Calculated properties

WMoAl10 (space group P312), at 8 GPa
functional: RPBE+SOC
electronic density of states near the Fermi level (within about 0.4 eV): 0.186 states/eV per atom

PdPtTe2 (space group Pmmm)
functional: PBEsol
electronic density of states near the Fermi level (within about 0.2 eV): 0.181 states/eV per atom
⟨v_F⟩: 5.162 10⁵ m/s

Ni11Ge2Te4 (space group P4mm)
functional: r2SCAN+SOC
electronic density of states near the Fermi level (within about 0.4 eV): 0.697 states/eV per atom

TaNb2N3 (space group P-3m1), external pressure of 7.5 GPa
functional: r2SCAN
electronic density of states near the Fermi level (within about 0.2 eV): 0.422 states/eV per atom

RuPd4AlI2, 2D sheet, in-plane ε_xx = ε_yy = +2%
functional: PBE
electronic density of states near the Fermi level (within about 0.2 eV): 0.944 states/eV per atom
total energy per atom referenced to zero strain: 5.822 meV atom⁻¹
average in-plane stress σ_2D (+ tensile, − compressive): 1.996 N/m

HfNbGe2 (space group R-3m)
functional: PBEsol
remark: doubtful: it includes the strain energy of another functional's geometry
enthalpy of formation: -0.39 eV atom⁻¹

Mn3FeNi4 (space group P4/mmm), biaxially strained by +2% in the (001) plane, cell otherwise fixed
functional: PBEsol
remark: doubtful
electronic density of states near the Fermi level (within about 0.2 eV): 0.761 states/eV per atom
spin polarization near E_F: -57.48 %
total energy per atom referenced to zero strain: 9.495 meV atom⁻¹

ordered Mg0.5Zn0.5Al2O4 (space group Cm), -0.75% (001) biaxial strain
functional: PBE
hole effective mass m_h* harmonically averaged over directions: 3.589 m_0
total energy per atom referenced to zero strain: 1.019 meV atom⁻¹
mean in-plane stress (negative in compression): -1.979 GPa

ordered Mg2Ge0.5Si0.5O4 (space group P3m1)
functional: r2SCAN
V/N: 10.7 Å³ per atom

TaMoP2Cl2 (space group P-6m2)
functional: PBE+D3(BJ)
V/N: 17.3 Å³ per atom

ordered Al0.25In0.75As (space group P-43m)
functional: SevenNet-l3i5 (machine-learned potential)
V/N: 28.0 Å³ per atom

zinc-blende indium(III) phosphide, uniaxial [110] strain of -1%
functional: PBE
remark: without LO-TO splitting
maximum zone-center phonon frequency (no LO-TO splitting): 286 1/cm
experiment: unstrained InP (zinc blende, F-43m): highest zone-centre phonon 305 cm⁻¹ (single crystal, 300 K, Raman scattering)

K2Au2I3Cl3 (space group Fmm2)
functional: HSE06@PBE
computed band gap: 0.90 eV

double perovskite MgLa2TiO6, +1.5% (001) biaxial strain
functional: PBE
total energy per atom referenced to zero strain: 4.149 meV atom⁻¹
mean in-plane stress (negative in compression): 3.725 GPa

MgCdS2 (space group R3m), +3% biaxial strain in the (10-10) plane
functional: PBEsol
c-axis length: 20.42 Å
mass per unit volume: 3.437 g/cm3
average nearest-neighbor distance: 2.488 Å
minimum first-shell coordination distance d_min of Cd: 2.532 Å
maximum distance from Cd to its first-shell neighbors: 2.554 Å
ε_zz (z normal to the (10-10) plane): -3.253 %

Mg2OS (space group P-6m2), at 10 GPa
functional: PBEsol
V/N: 12.4 Å³ per atom

ordered ZnS0.8Se0.2 (space group I-4m2)
functional: PBEsol+D3(BJ)
electron effective mass: 0.17 m_0

manganese monosulfide (MnS) (space group R-3m), +3.6% (0001) biaxial strain
functional: MS2
remark: doubtful
electron effective mass: 0.85 m_0

SrZrO3 (space group Pnma)
functional: LDA
remark: doubtful: it includes the strain energy of another functional's geometry
enthalpy of formation: -3.68 eV atom⁻¹
experiment: formation enthalpy -1768 kJ/mol (orthorhombic perovskite, powder, 298.15 K, emf third-law analysis combined with binary oxide data)

PFeNi2O6 (space group R3)
functional: MACE-MPA-0 (machine-learned potential)
Voigt–Reuss–Hill shear modulus: 98.96 GPa
E_Hill: 256.6 GPa
elastic stiffness c11: 367.1 GPa
elastic stiffness c12: 147.0 GPa
elastic stiffness c13: 133.6 GPa
elastic stiffness c33: 334.1 GPa

Mg7Nb (space group Fm-3m)
functional: PBE
mass per unit volume: 2.575 g/cm3
average nearest-neighbor distance: 3.107 Å
a-axis lattice constant: 8.787 Å
average nearest-neighbor distance at the 12-coordinate Nb site: 3.107 Å

In2GaAlSb4 (space group Fmm2), +0.75% biaxial strain in the (001) plane
functional: MACE-MPA-0+D3(BJ) (machine-learned potential)
total energy per atom referenced to zero strain: 0.589 meV atom⁻¹
mean in-plane stress (negative in compression): 0.398 GPa

TiMo2 (space group Fmmm), +1% (010) biaxial strain
functional: PBEsol
electronic density of states near the Fermi level (within about 0.2 eV): 1.058 states/eV per atom
⟨v_F⟩: 4.557 10⁵ m/s
total energy per atom referenced to zero strain: 2.828 meV atom⁻¹
mean in-plane stress (negative in compression): 3.196 GPa

ordered AlAs0.75Sb0.25 (space group Pmm2), in the Ga4As3Sb lattice
functional: PET-OMat-S (machine-learned potential)
bulk elastic modulus: 59 GPa

BeCd4Se2Te3 (space group Cm), uniaxial [001] strain of -2%
functional: PBEsol+D3(BJ)
computed minimum direct energy gap: 0.604 eV

Fe2Pt3Ni3 (space group Pmmm)
functional: PET-OMat-S (machine-learned potential)
Voigt–Reuss–Hill shear modulus: 111.3 GPa
E_Hill: 277.4 GPa

MgCdSSe (space group Pmm2), -1% biaxial strain in the (001) plane
functional: GW (G₀W₀@PBE)
computed minimum direct energy gap: 2.781 eV

NbMo3S8 (space group Pmm2), -1.2% biaxial strain in the (010) plane
functional: r2SCAN+D3(BJ)
computed band gap: 0.00 eV

rock-salt lithium chloride
functional: PBEsol
a-axis lattice constant: 5.064 Å
mass per unit volume: 2.168 g/cm3
average nearest-neighbor distance: 2.532 Å
minimum first-shell coordination distance d_min of Cl: 2.532 Å
maximum distance from Cl to its first-shell neighbors: 2.532 Å
experiment: a = 5.14 Å (rock-salt, 323 K, salt in PDMS foam, dry N2, partly dehydrated, in situ XRD), density 2.07 g/cm³ (cubic, 298 K)

BiPS3, 2D sheet
functional: PBE+D3(BJ)
computed minimum direct energy gap: 0.954 eV

MnFe2Ni5 (space group C222), +3% (001) biaxial strain
functional: PBEsol
maximum distance from Mn to its first-shell neighbors: 2.588 Å
ε_zz (z normal to the (001) plane): -1.741 %

ordered AlTa0.5Nb0.5O4 (space group Cm), +1.2% (001) biaxial strain
functional: PBEsol
V/N: 12.0 Å³ per atom